When SnBi$_2$SrO$_6$ (R32) is calculated with DFT-PBE, the volume is 17.3 A^3/atom.

We ran DFT-PBEsol on SnHf$_2$O$_6$ (P-3m1) and found that its volume is 10.8 A^3/atom.

We ran revTPSS on SiSn (P63mc) and found that its volume is 27.1 A^3/atom.

When BiCl$_3$ (bismuth(III) chloride) (P6$_3$/m) is calculated with WC (remark: doubtful: it relaxed to a cell whose proportions differ from the given one's by over 8%), the volume is 25.4 A^3/atom. In the lab, BiCl3 (Pna21) shows a volume of 27.58 Å³/atom (diffraction).

When MoTiAu$_2$O$_6$ (P4/mmm) is calculated with CHGNet 0.3.0 (machine-learned potential), the volume is 12.4 A^3/atom.

When Al$_3$Li (I4/mmm) is calculated with DFT-PBE, the volume is 16.4 A^3/atom.

We ran DFT-PBE on B20 nickel monosilicide (uniaxial strain ε = +1% along [001]) and found that its volume is 11.5 A^3/atom. Measurements on unstrained NiSi (Pnma) find a volume of 12.15 Å³/atom (diffraction).

When ZrHfSiGe (Pmm2) is calculated with DFT-PBE, the volume is 18.6 A^3/atom.

When Zn$_2$HgCdS$_4$ (P3m1) (biaxial ε$_∥$ = +2%, (0001) plane) is calculated with DFT-PBEsol, the volume is 22.6 A^3/atom.

We ran PET-OMat-S (machine-learned potential) on BaSrPCl (P4/mmm) and found that its volume is 32.2 A^3/atom.

When brookite titanium(IV) oxide (Pbca) (uniaxial strain ε = -1.5% along [010]) is calculated with rigid-ion Morse (force field), the volume is 10.7 A^3/atom. Measurements on unstrained TiO2 (Pbca) find a volume of 10.72 Å³/atom (diffraction).

When ScAlO$_3$ (scandium orthoaluminate) (R3c) (uniaxial strain ε = +2.4% along [11-20]) is calculated with MACE-MPA-0 (machine-learned potential), the volume is 10.1 A^3/atom. Measurements on unstrained ScAlO3 (Pnma) find a volume of 9.30 Å³/atom (diffraction).